{"compound": "BaSO3", "space_group": "P21/m", "system": "on the lattice of BaSeO3", "method": "DD-r2SCANH", "calculated minimum direct band gap [eV]": 7.606}
{"compound": "ilmenite-type LN", "system": "-2% (11-20) biaxial strain", "measured": "unstrained LiNbO3 (R3c): smallest direct gap 4.3 eV (single crystal, 298 K, direct transition)", "method": "HSE06", "calculated minimum direct band gap [eV]": 5.502, "strain energy per atom [meV/atom]": 4.633, "mean in-plane stress σ_∥ (positive = tensile) [GPa]": -3.436}
{"compound": "K3ClBr2", "space_group": "P-3m1, No. 164", "method": "HSE06", "calculated minimum direct band gap [eV]": 5.617}
{"compound": "InGaAl2O6", "space_group": "R-3, No. 148", "method": "PBEsol", "calculated minimum direct band gap [eV]": 3.405}
{"compound": "GaAl3P2Sb2", "space_group": "R3m, No. 160", "system": "+2.4% [11-20]/[1-100] shear strain", "method": "B3PW91", "calculated minimum direct band gap [eV]": 0.803}
{"compound": "Sr4Ti3O10", "space_group": "I4/mmm", "system": "+0.5% biaxial strain in the (001) plane", "method": "LC-ωPBE+SOC", "calculated minimum direct band gap [eV]": 8.830}
{"compound": "strontium nitride fluoride (Sr2NF)", "space_group": "R-3m, No. 166", "system": "at the lattice parameters of Ba2NF", "method": "DD-r2SCANH", "calculated minimum direct band gap [eV]": 2.873}
{"compound": "HfSnS4", "space_group": "P3m1, No. 156", "system": "biaxially strained by +1.5% in the (0001) plane, cell otherwise fixed", "method": "PBE0-1/3", "calculated minimum direct band gap [eV]": 3.876}
{"compound": "lanthanum oxybromide (LaOBr)", "space_group": "P4/nmm, No. 129", "measured": "optical gap 5.35 eV (powder, diffuse reflectance edge)", "method": "HSE06", "remark": "doubtful: it relaxed to a cell whose proportions differ from the given one's by over 8%", "calculated minimum direct band gap [eV]": 5.490}
{"compound": "CsCuS", "space_group": "P6_3/mmc, No. 194", "method": "HSE06", "calculated minimum direct band gap [eV]": 1.645}
{"compound": "NaCuS", "space_group": "P4/nmm", "method": "B3PW91", "calculated minimum direct band gap [eV]": 1.952}
{"compound": "CsP3", "space_group": "I4/mcm", "method": "M06-SX", "calculated minimum direct band gap [eV]": 2.152}
{"compound": "Fr2CsBiH2F4", "space_group": "I4/mmm, No. 139", "method": "SCAN+rVV10", "calculated minimum direct band gap [eV]": 2.523}
{"compound": "MgHg4SeTe4", "space_group": "Imm2, No. 44", "method": "HSE06", "calculated minimum direct band gap [eV]": 0.324}
{"compound": "PbZn3Se2Te2", "space_group": "R3m, No. 160", "method": "HSE06", "calculated minimum direct band gap [eV]": 1.489, "hole conductivity effective mass (directional harmonic mean) [m₀]": 0.408}
{"compound": "Rb2NaTa3O9", "space_group": "P-3m1, No. 164", "method": "HSE06", "calculated minimum direct band gap [eV]": 3.762}
{"compound": "Sr2GaNbO6", "space_group": "I4/m, No. 87", "measured": "band gap 3.8 eV (powder, diffuse reflectance)", "method": "HSE06", "calculated minimum direct band gap [eV]": 4.962}
{"compound": "KNaSe", "space_group": "P4/nmm", "method": "HSE06", "calculated minimum direct band gap [eV]": 3.022}
{"compound": "cotunnite hafnia", "system": "-3% uniaxial strain parallel to [010]", "measured": "unstrained HfO2 (phase not stated): smallest direct gap 5.9 eV", "method": "r2SCAN", "calculated minimum direct band gap [eV]": 3.611}
{"compound": "cadmium cyanamide (CdCN2)", "space_group": "R-3m, No. 166", "system": "-0.75% uniaxial strain parallel to [1-100]", "method": "HSE06@PBE", "calculated minimum direct band gap [eV]": 3.597}
{"compound": "Mg3HgS4", "space_group": "Cmmm, No. 65", "method": "PBE0", "calculated minimum direct band gap [eV]": 1.795}
{"compound": "ZnIn2HfO6", "space_group": "R3, No. 146", "method": "HISS", "calculated minimum direct band gap [eV]": 4.977}
{"compound": "Au2HgSiSSe3", "space_group": "Cm, No. 8", "method": "MN15-L", "calculated minimum direct band gap [eV]": 0.972}
{"compound": "Nb2Ru3Sn2", "space_group": "R3m, No. 160", "method": "B3LYP+SOC", "calculated minimum direct band gap [eV]": 1.669}